Calculated properties

Crystal, Space group, Case, Method, Result, measured
Ag2TeO3, "P2_1/c, monoclinic", compare: mixture, PBEsol, volume calculated with the PBEsol functional 14.67 A^3/atom; PBEsol formation enthalpy ΔHf at 0 K -0.541 eV/atom, volume = 15.13 Å³/atom (diffraction)
ZnHfF6, "R-3, rhombohedral", -, r²SCAN, static k value 7.0, -